Calculated properties

With PBEsol, we obtain for a neutral missing Pt atom (site 1 of 2) in triclinic In4Pd5Pt4 (P-1, triclinic) (26-atom simulation cell, with respect to the elemental phases) a formation energy of 1.05 eV.
With HSE06, we obtain for neutral antisite Ga on the Sb sublattice (site 3 of 5) in orthorhombic ordered Ga0.625Al0.375Sb (Amm2, orthorhombic) (32-atom simulation cell) a calculated largest energy gap near the Fermi level of 0.805 eV and a calculated HOMO-LUMO energy gap ΔEHL of 0.000 eV.
With PBEsol, we obtain for cubic MoSrF6 (Fm-3m, cubic) a bulk modulus B0 of 52 GPa.
Calculations on Ru substituting for Al (site 2 of 2) in D022 Al3V (I4/mmm, tetragonal) (1 of 27 replaced) with r²SCAN+SOC yield a N(E) within ~0.4 eV of EF of 0.477 states/eV per atom.
With HSE06, we obtain for vanadium substituting for Ti (next to 4 Pt, 4 Ti and 4 Zn) in orthorhombic ZnPt2Ti3 (Pmma, orthorhombic) (1 of 12 replaced) (remark: doubtful) a substitution energy E_sub of 0.19 eV.
Calculations on the (0 1 0) surface of orthorhombic BiPbFr (Imm2, orthorhombic) (t_film = 10.8 Å) with PBEsol yield a conduction band minimum below the vacuum level of 3.28 eV.
With r2SCAN, we obtain for the (10-11) surface of HfNi6Ge6 (P6/mmm) (11.4 Å film) a calculated E_gap of 0.00 eV.
Calculations on a neutral missing In atom in cubic InMg7 (Fm-3m, cubic) (64-atom simulation cell) with PBEsol (remark: doubtful) yield a N(E) within ~0.4 eV of EF of 0.421 states/eV per atom.
With WC, we obtain for neutral antisite In on the Ga sublattice (site 1 of 5) in orthorhombic Ga7InP2As6 (Cmm2, orthorhombic) (32-atom simulation cell) a calculated largest energy gap near the Fermi level of 0.603 eV and a calculated HOMO-LUMO energy gap ΔEHL of 0.603 eV.
Calculations on Hg2MgZnSe4 (I-4) with PET-OMat-S (machine-learned potential) yield a volume per atom of 27.9 Å3/atom.
Calculations on Si5CGe4 (P1) with GFN1-xTB (tight binding) yield a N(E) within ~0.4 eV of EF of 0.074 states/eV per atom.
Calculations on Au substituting for Co in B2 FeCo (1 of 16 replaced) with r2SCAN yield a N(E) within ~0.4 eV of EF of 0.501 states/eV per atom, a spin polarization around the Fermi energy of -50.52 %, a total magnetic moment per cell of 74.11 μ_B and a max. atomic spin moment ms of 2.991 μ_B.
With DD-r²SCANH, we obtain for Re substituting for Cu in 2H β-CuCNS (1 of 8 replaced) a calculated largest energy gap near the Fermi level of 2.247 eV and a calculated HOMO-LUMO energy gap ΔEHL of 2.247 eV. In the lab, undoped CuCNS (P63mc) shows a band gap of 3.6 eV.
Calculations on the (110) surface of Hf4MnFe3 (P4/mmm) (4.4 Å film) with r2SCAN (remark: doubtful) yield a work function φ of 4.17 eV.
With MACE-MPA-0 (machine-learned potential), we obtain for Au substituting for Ag in cubic Ag3NaS2 (Fd-3m, cubic) (1 of 12 replaced) a substitution energy E_sub of 0.06 eV.
Calculations on monoclinic NbTlOBr4 (C2, monoclinic) with r2SCAN yield a reciprocal of the direction-averaged inverse hole effective mass of 0.602 m_e.